With vdW-DF3-opt2, we obtain for La2Si2O7 (C2/m) (on the lattice of La2Ti2O7) a computed smallest valence-to-conduction band gap at the same k-point of 4.115 eV. Calculations on CuBS2 (I-42d) (+3% biaxial strain in the (110) plane, other dimensions held) with evGW0@r2SCAN yield a computed smallest valence-to-conduction band gap at the same k-point of 2.610 eV. As measured, unstrained CuBS2 (I-42d) has a band gap of 3.61 eV (powder, UV-Vis diffuse reflectance). With HSE06 hybrid DFT, we obtain for SnMg2O4 (No. 55) a computed smallest valence-to-conduction band gap at the same k-point of 4.736 eV. Calculations on GeSi5C6 (No. 25) (fixed SnSi5C6 cell) with DD-PBE0 yield a computed smallest valence-to-conduction band gap at the same k-point of 2.240 eV. With r2SCAN meta-GGA, we obtain for ordered Cd0.5Hg0.5S (No. 8) (fixed MgHgS2 cell) a computed smallest valence-to-conduction band gap at the same k-point of 0.718 eV. Calculations on KNO2 (No. 8) with DD-RSH-CAM yield a computed smallest valence-to-conduction band gap at the same k-point of 8.642 eV. Calculations on SnBr2 (No. 12) (under 4 GPa pressure) with HSE06 hybrid DFT yield a computed smallest valence-to-conduction band gap at the same k-point of 2.325 eV. Experimentally, SnBr2 (Pnma) at ambient pressure has a band gap of 3.4 eV (powder, 300 K, diffuse reflectance). With optB88-vdW, we obtain for TiSnSi2O7 (No. 5) (fixed SnZrSi2O7 cell) a computed smallest valence-to-conduction band gap at the same k-point of 1.929 eV. With DSH, we obtain for PbCl2 (No. 11) (+1.5% equibiaxial strain in (100), other strain components zero) (remark: doubtful: the k-points may have missed a band edge, or a crossing of bands) a computed smallest valence-to-conduction band gap at the same k-point of 5.739 eV. In the lab, unstrained PbCl2 (orthorhombic, Pnma) shows a band gap of 4.88 eV (298 K). Calculations on SiO2 (I-42d) (+3% uniaxial strain along [110]) with r2SCAN+D3(BJ) yield a computed smallest valence-to-conduction band gap at the same k-point of 6.552 eV. Experimentally, unstrained SiO2 (P42/mnm) has an optical gap of 8.75 eV (single crystal, 290 K, optical absorption threshold). With evGW0@r2SCAN, we obtain for MgZn3Te4 (P-43m) (+3% biaxial strain in the (110) plane, other dimensions held) a computed smallest valence-to-conduction band gap at the same k-point of 2.294 eV. Experimentally, unstrained MgZn3Te4 (alloy, F-43m) has a band gap of 2.4 eV (UV-vis-NIR transmittance). Calculations on Ga3BP3As (Amm2) (on the lattice of Ga3BP3Sb) with HSE12s+SOC yield a computed smallest valence-to-conduction band gap at the same k-point of 1.504 eV. Calculations on HgZnBe2Se4 (No. 82) with DFT (PBEsol) yield a computed smallest valence-to-conduction band gap at the same k-point of 1.592 eV. With B3LYP, we obtain for ordered Cd0.25Zn0.75Se (No. 115) a computed smallest valence-to-conduction band gap at the same k-point of 2.281 eV. In the lab, Cd0.25Zn0.75Se (alloy, F-43m) shows a band gap of 2.46 eV (film, 15 K, photoluminescence). Calculations on Bi2O2Te (No. 139) (+1% uniaxial deformation along [001]) with HSE06 hybrid DFT yield a computed smallest valence-to-conduction band gap at the same k-point of 1.736 eV, an E(ε) − E(0) of 0.589 meV per atom and an axial stress under uniaxial loading (tensile positive) of 0.895 GPa. With WC, we obtain for WK2O4 (No. 121) a computed smallest valence-to-conduction band gap at the same k-point of 4.705 eV. Calculations on GaAsO4 (No. 82) (fixed GaVO4 cell) with HSEsol yield a computed smallest valence-to-conduction band gap at the same k-point of 4.816 eV. With r2SCAN+D3(BJ), we obtain for ordered Cs0.5K1.5S (No. 115) a computed smallest valence-to-conduction band gap at the same k-point of 2.546 eV. With DFT-LDA, we obtain for orthorhombic Sb2Se3 (+2% uniaxial deformation along [001]) a computed smallest valence-to-conduction band gap at the same k-point of 0.787 eV. Measurements on unstrained Sb2Se3 (orthorhombic, Pnma) find a smallest direct gap of 1.17 eV (298 K). With r2SCANh, we obtain for Al2Ru (No. 70) a computed smallest valence-to-conduction band gap at the same k-point of 1.794 eV. With PBE0, we obtain for Ga5In2P7 (No. 160) a computed smallest valence-to-conduction band gap at the same k-point of 2.499 eV. With GW (G₀W₀@PBE), we obtain for ZrSSe (P21/m) (+1.5% biaxial strain in the (100) plane) a computed smallest valence-to-conduction band gap at the same k-point of 1.694 eV. Calculations on rutile SnO2 (No. 136) (+2% isotropic strain within the (100) plane) with mBJ yield a computed smallest valence-to-conduction band gap at the same k-point of 2.819 eV. As measured, SnO2 (P42/mnm) has a band gap of 3.7 eV (n-type). Calculations on monoclinic Cu2GeS3 (+1.5% equibiaxial strain in (001), other strain components zero) with DFT (PBEsol) (remark: doubtful: the gap is so narrow that the bands may be crossed or inverted) yield a computed smallest valence-to-conduction band gap at the same k-point of 0.081 eV. In the lab, unstrained Cu2GeS3 (Cc) shows a band gap of 1.65 eV (powder, 295 K, quantum-efficiency edge).